{"compound": "CoMn2O4S2", "space_group": "Cm, No. 8", "system": "uniaxial strain ∥ [010]: -0.8%", "method": "DFT-LDA", "magnetic moment per atom [μ_B/atom]": 0.58}
{"compound": "ordered Al3Te3.5Se0.5", "space_group": "Pm, No. 6", "system": "at a pressure of 0.5 GPa", "method": "rev-vdW-DF2", "DOS near E_F (about ±0.4 eV) [states/eV per atom]": 0.207}
{"compound": "Mg2ScWO6", "space_group": "R3", "system": "R3 order with 100% unlike pairs", "method": "revTPSS", "DOS near E_F (about ±0.4 eV) [states/eV per atom]": 0.552}
{"compound": "Fe3Ge", "space_group": "Pm-3n, No. 223", "method": "DFT (PBEsol)", "reflectance at 589 nm [%]": 53.98, "refractive index at a wavelength of 589 nm": 2.873, "extinction coefficient at 589 nm": 3.158, "refractive index at a wavelength of 193 nm": 1.654, "extinction coefficient at 193 nm": 2.051}
{"compound": "Cd2Ni3Pt3", "space_group": "Pmmm, No. 47", "method": "r2SCAN+rVV10", "DOS near E_F (about ±0.2 eV) [states/eV per atom]": 0.635, "spin polarization ratio near the Fermi energy [%]": -46.49, "max. atomic spin moment m_s [Bohr magnetons]": 0.770}
{"compound": "rhombohedral S", "space_group": "R-3, No. 148", "method": "r2SCAN+D3(BJ)", "median optical excitation energy [eV]": 5.992}
{"compound": "C2PtTb", "space_group": "Amm2, No. 38", "system": "+2% strain along [100], no Poisson relaxation", "method": "DFT (PBEsol)", "magnetic moment per atom [μ_B/atom]": 1.44}
{"compound": "BeMgSe2", "space_group": "P3m1, No. 156", "method": "DFT-LDA", "average volume per atom [Å³ per atom]": 20.7}
{"compound": "Fe5Ti", "space_group": "F-43m, No. 216", "method": "PBEsol+DMFT", "largest long-lived d-shell local moment in the paramagnetic state [Bohr magnetons]": 2.488, "instantaneous d-shell moment (maximum over sites) [Bohr magnetons]": 2.752}
{"compound": "TiPtGe", "space_group": "P21/m", "system": "on the lattice of VPtGe", "method": "DFT (PBEsol)", "bulk modulus B [GPa]": 231}
{"compound": "Pb3SeTe5Zn3", "space_group": "P2/m, No. 10", "method": "DFT-LDA", "average volume per atom [Å³ per atom]": 26.7}
{"compound": "MgMnSi", "space_group": "P4/nmm, No. 129", "system": "+2.4% strain along [001], no Poisson relaxation", "method": "rVV10", "DOS near E_F (about ±0.2 eV) [states/eV per atom]": 0.556, "spin polarization ratio near the Fermi energy [%]": -7.32, "max. atomic spin moment m_s [Bohr magnetons]": 1.905, "magnetocrystalline anisotropy energy (MAE, easy axis positive) [meV/atom]": 0.083, "magnetocrystalline anisotropy energy per unit volume (positive values favor an easy axis) [MJ/m³]": 0.832, "orbital moment m_orb of the most strongly magnetic element [Bohr magnetons]": 0.031}
{"compound": "UGe2", "space_group": "Cmmm", "system": "+4.5% biaxial strain in the (100) plane", "method": "SOGGA11", "calculated band gap E_g [eV]": 0.00, "lab value": "unstrained UGe2 (Cmmm): band gap 0 eV (a metal, no gap)"}
{"compound": "CdSe", "space_group": "R3m, No. 160", "method": "HSE06 hybrid DFT", "calculated minimum direct energy gap [eV]": 1.535, "lab value": "CdSe (P63mc): band gap 1.8 eV (295 K)"}
{"compound": "La8P2SSeTe4", "space_group": "C2/m, No. 12", "method": "DFT (PBEsol)", "average volume per atom [Å³ per atom]": 29.3}
{"compound": "VMnFeMg", "space_group": "P-43m", "method": "DFT (PBEsol)", "remark": "doubtful", "average volume per atom [Å³ per atom]": 12.7}
{"compound": "Al2Ir4MoW", "space_group": "P4/mmm, No. 123", "system": "lattice fixed to that of MoWIr4Ga2", "method": "TM", "DOS near E_F (about ±0.2 eV) [states/eV per atom]": 0.314}
{"compound": "HfRh12Ti2Zr", "space_group": "I4/mmm, No. 139", "method": "r2SCAN meta-GGA", "DOS near E_F (about ±0.4 eV) [states/eV per atom]": 0.849}
{"compound": "CuInPd2", "space_group": "P4/mmm, No. 123", "system": "+1% (110) biaxial strain", "method": "WC", "DOS near E_F (about ±0.2 eV) [states/eV per atom]": 0.218}
{"compound": "Co6NiGe4", "space_group": "P3m1", "method": "DFT (PBEsol)", "formation energy [eV atom⁻¹]": -0.18}
{"compound": "AgAl4CoRh2", "space_group": "R-3m, No. 166", "method": "rev-vdW-DF2", "DOS near E_F (about ±0.2 eV) [states/eV per atom]": 0.518}
{"compound": "BaO6RhS", "space_group": "P312, No. 149", "system": "+2.25% shear, axes [0001] and [11-20]", "method": "PBEsol+DMFT", "remark": "doubtful: the cells may differ in a second way, such as a distortion that only some of them made, so their differences needn't come from the stated change", "calculated band gap E_g [eV]": 0.00}
{"compound": "AgFe2GaTe4", "space_group": "Fmm2, No. 42", "method": "DFT (PBEsol)", "remark": "not the ground state", "a-axis lattice constant [angstrom]": 8.603, "b-axis lattice constant [angstrom]": 8.618, "unit-cell parameter c [angstrom]": 11.92, "mass density [g cm⁻³]": 6.009, "mean distance to the closest neighbouring atom [angstrom]": 2.586}
{"compound": "Mg5Ti2", "space_group": "R-3m, No. 166", "method": "MACE-MPA-0 (machine-learned potential)", "softest optical mode frequency at q = 0 (negative if unstable) [1/cm]": 45.78}